DFT results

r2SCAN+U run on trigonal La₂WO₆ (space group #147) finished: magnetic moment per atom = 0.00 μB per atom
DFT (r2SCAN) run on hexagonal LuAu₃Sc₂O₆ (space group #193) finished: magnetic moment per atom = 0.00 μB per atom
r2SCAN+rVV10 run on tetragonal BiNb₆O₁₀(AsO₄)₅ (space group #81) finished: magnetic moment per atom = 0.00 μB per atom
r2SCAN+U run on O1-NiO2 (space group P-3m1) finished: magnetic moment per atom = 0.00 μB per atom
DFT (r2SCAN) run on trigonal KLaMg₃Sb₄O₁₅ (space group #147) finished: magnetic moment per atom = 0.00 μB per atom
r2SCAN+U run on tetragonal NiCr₂O₄ (remark: the magnetic order is undecided) finished: magnetic moment per atom = 0.14 μB per atom; vs experimental value: saturation moment per atom 0.04286 μB (distorted spinel, powder, magnetization)
DFT (r2SCAN) run on tetragonal Fe₄N₃ (space group #139) finished: magnetic moment per atom = 1.77 μB per atom
r2SCAN+U run on Mg4V4SiP15O48 (space group P1) (remark: the magnetic order is undecided) finished: magnetic moment per atom = 0.15 μB per atom
hybrid DFT (HSE06) run on Y3CuSiSe7 (space group P63) finished: magnetic moment per atom = 0.00 μB per atom
hybrid DFT (HSE06) run on orthorhombic ScGa₃N₄ (space group #36) finished: magnetic moment per atom = 0.00 μB per atom
DFT (r2SCAN) run on cubic Tb₃ScS₆ (space group #206) (remark: 4f moments left out) finished: magnetic moment per atom = 0.00 μB per atom
DFT (r2SCAN) run on TiSi2N4 (space group R-3m) finished: magnetic moment per atom = 0.00 μB per atom
r2SCAN+U+rVV10 run on Fe9Si12B3O40NH8 (space group P1) (remark: the magnetic order is undecided) finished: magnetic moment per atom = 0.49 μB per atom
r2SCAN+rVV10 run on Nb3Mo3Te8 (space group R3) finished: magnetic moment per atom = 0.00 μB per atom
DFT (r2SCAN) run on monoclinic BaGeO₃ (space group #14) finished: magnetic moment per atom = 0.00 μB per atom
DFT (r2SCAN) run on monoclinic TlGaS2 (space group C2/c) finished: magnetic moment per atom = 0.00 μB per atom
r2SCAN+rVV10 run on hexagonal Ac₅Ge₃ (space group #193) (remark: the magnetic order is undecided) finished: magnetic moment per atom = 0.08 μB per atom
DFT (r2SCAN) run on orthorhombic Ga₂SiO₄ (space group #33) finished: magnetic moment per atom = 0.00 μB per atom
DFT (r2SCAN) run on trigonal Mg₂Mo₂C (space group #164) finished: magnetic moment per atom = 0.00 μB per atom
DFT (r2SCAN) run on cubic TaNbWOs (space group #216) finished: magnetic moment per atom = 0.00 μB per atom
r2SCAN+U run on Mg8ZnMo15O32 (space group Cm) finished: magnetic moment per atom = 0.04 μB per atom
DFT (r2SCAN) run on monoclinic Ag₄ZrO₅ (space group #12) finished: magnetic moment per atom = 0.00 μB per atom
DFT (r2SCAN) run on Pt3Al2Si4 (space group P-3m1) finished: magnetic moment per atom = 0.00 μB per atom
hybrid DFT (HSE06) run on monoclinic Ba₇Cu₈PdSi₁₆O₄₈ (space group #8) (remark: the magnetic order is undecided) finished: magnetic moment per atom = 0.00 μB per atom
DFT (r2SCAN) run on rhombohedral Cu₁₁S₉ (space group #160) finished: magnetic moment per atom = 0.00 μB per atom
DFT (r2SCAN) run on orthorhombic K₂SnO₃ (space group #62) finished: magnetic moment per atom = 0.00 μB per atom
DFT (r2SCAN) run on orthorhombic Pd₃Te₂ (space group #63) finished: magnetic moment per atom = 0.00 μB per atom
DFT (r2SCAN) run on tetragonal InP₃N₆ (space group #122) finished: magnetic moment per atom = 0.00 μB per atom
r2SCAN+rVV10 run on Al2TaSbO8 (space group Imm2) finished: magnetic moment per atom = 0.00 μB per atom
DFT (r2SCAN) run on MnIrTe4 (space group P-3m1) finished: magnetic moment per atom = 0.00 μB per atom
DFT (r2SCAN) run on orthorhombic HfNbO₄ (space group #18) (remark: the magnetic order is undecided) finished: magnetic moment per atom = 0.17 μB per atom
r2SCAN+D4 run on rhombohedral Ga₂SiS₂ (space group #160) finished: magnetic moment per atom = 0.00 μB per atom